First-principles data

scheelite WSrO₄ / PBEsol (remark: without LO-TO splitting) / highest-frequency Γ mode without LO–TO splitting 915 cm⁻¹; vs measured: highest zone-centre phonon = 921 cm⁻¹ (room-temperature Raman scattering)
Cs6Au2IBr3 (space group C2) / DD-r2SCANH / calculated smallest direct gap 5.214 eV
Zn₄CdO₂Te₃ (space group R3m) / r2SCAN / ΔEf -0.65 eV/atom
AgICl₆ (space group Fm3̄m) / LDA (remark: without LO-TO splitting) / highest-frequency Γ mode without LO–TO splitting 277 cm⁻¹
Sc₄BS₃ (space group Cmmm) / optB88-vdW / D(E) averaged from about 0.2 eV below to about 0.2 eV above EF 0.279 states/eV per atom
Co₃TaTi₄ (space group P4/mmm), ε_[110] = -0.8%, uniaxial / EAM (force field) / elastic strain energy 0.139 meV/atom / σ (uniaxial, tension positive) -0.375 GPa
NbScO₄ (space group C2/m) / HSE06 / softest optical mode frequency at q = 0 (negative if unstable) 85.16 cm⁻¹
SrIr2As2 (space group I4/mmm) / PBEsol (remark: without LO-TO splitting) / highest-frequency Γ mode without LO–TO splitting 265 cm⁻¹
Zn₂TiSi (space group P4/mmm), +2% biaxial strain in (001), no Poisson relaxation / rSCAN / D(E) averaged from about 0.2 eV below to about 0.2 eV above EF 0.290 states/eV per atom / avg. Fermi velocity vF 6.441 10⁵ m/s / elastic strain energy 9.889 meV/atom / mean in-plane normal stress in the tension-positive convention 5.940 GPa
FrKI2 (space group R-3m), +3% biaxial strain in the (0001) plane / r2SCAN / softest optical mode frequency at q = 0 (negative if unstable) 45.17 cm⁻¹ / ε∞ (isotropic average) 2.702 / mean long-wavelength refractive index 1.644 / birefringence (ne − no) 0.005
Mg₄SSeTe₂ (space group R3m) / r2SCAN / directional harmonic mean hole mass ⟨1/mh*⟩⁻¹ 0.545 m_0
ZnBa₂Ge (space group Fm3̄m) / PBEsol+SOC / atomic volume 31.2 Å³ per atom
GaAuTi₄C₂ (space group P6̄m2) / SevenNet-0 (machine-learned potential) / softest optical mode frequency at q = 0 (negative if unstable) 59.68 cm⁻¹
beta-HgCu₂I₄, ε_[001] = +3%, uniaxial / r2SCAN / atomic volume 33.8 Å³ per atom; vs measured: unstrained HgCu2I4 (I-42m): volume = 32.45 Å³/atom (diffraction)
NiPtSi₄ (space group R3̄m) / OFR2 / atomic volume 14.6 Å³ per atom
ordered Ga₀.₅Al₀.₅N (space group Cm), uniaxial [100] strain of +2.25%, laterally clamped / DD-r2SCANH / calculated energy band gap 4.79 eV
CuYS₂ (space group R3̄m) / r2SCAN / density 3.534 g cm⁻³ / average nearest-neighbor distance 2.273 Å / unit-cell edge length a 4.084 Å / unit cell dimension c 21.13 Å / first-shell ⟨d⟩ at the S site 2.116 Å
Fr2LiScBr2Cl4 (space group I4/mmm) / r2SCAN (remark: without LO-TO splitting) / highest-frequency Γ mode without LO–TO splitting 291 cm⁻¹
Sc₂Bi₂STe₅ (space group R3m) / HISS / calculated energy band gap 1.17 eV
Cu₂Ni₃La (space group Cmmm) / HSE06 / atomic volume 14.6 Å³ per atom
YRbO₂ (space group P6₃/mmc) / PBEsol / conduction-band effective mass 0.62 m_0
ordered ScAl₀.₅In₀.₅ (space group Fm3̄m) / HSE06 / elastic stiffness constant C44 75.48 GPa / VRH Poisson's ratio 0.317
Al5PBi2Sb2 (space group R3m), +1.6% biaxial strain in the (0001) plane / r2SCAN / strain component in the direction normal to (0001) -0.775 %
MnLa₂O₄ (space group I4/mmm) / PBEsol (remark: not the ground state) / compression modulus 125 GPa
BaS₂ (space group Immm), +3.6% biaxial strain in (010), no Poisson relaxation / MACE-MPA-0+D3(BJ) (machine-learned potential) (remark: without LO-TO splitting) / highest-frequency Γ mode without LO–TO splitting 450 cm⁻¹; vs measured: BaS2 (C2/c): highest zone-centre phonon = 474 cm⁻¹ (nanostructure, Raman)
BeRbAs (space group P6̄m2) / PBEsol / compression modulus 41 GPa
GaIr₂Zn (space group Fm3̄m) / PBEsol / softest optical mode frequency at q = 0 (negative if unstable) 137.3 cm⁻¹
SnCoMn₂ (space group F4̄3m), (111) in-plane biaxial strain of -1% / SCAN (remark: doubtful: the run may have ended in a false, metastable or unconverged electronic or spin state) / magnetic moment per atom 2.24 μ_B/atom; vs measured: unstrained SnCoMn2 (F-43m): saturation moment per atom = 0.745 μB (polycrystal, 5 K, SQUID)
ordered PdGe₀.₅Si₀.₅ (space group Pmc2₁) / LDA / D(E) averaged from about 0.2 eV below to about 0.2 eV above EF 0.230 states/eV per atom
Ca₃PCl₃ (space group Cmmm) / BEEF-vdW / ΔEf -2.16 eV/atom
RhTi₂ (space group I4/mmm), (001) in-plane biaxial strain of -2.4% / SG4 / avg. Fermi velocity vF 4.518 10⁵ m/s / elastic strain energy 17.46 meV/atom / mean in-plane normal stress in the tension-positive convention -7.309 GPa
ZnMg₂O₃ (space group Immm), ε_[001] = +0.8%, uniaxial / r2SCAN / unit-cell edge length a 2.988 Å / b-axis lattice constant 4.208 Å / unit cell dimension c 9.029 Å / density 4.739 g cm⁻³ / average nearest-neighbor distance 2.099 Å / d_min(Mg–first shell) 2.096 Å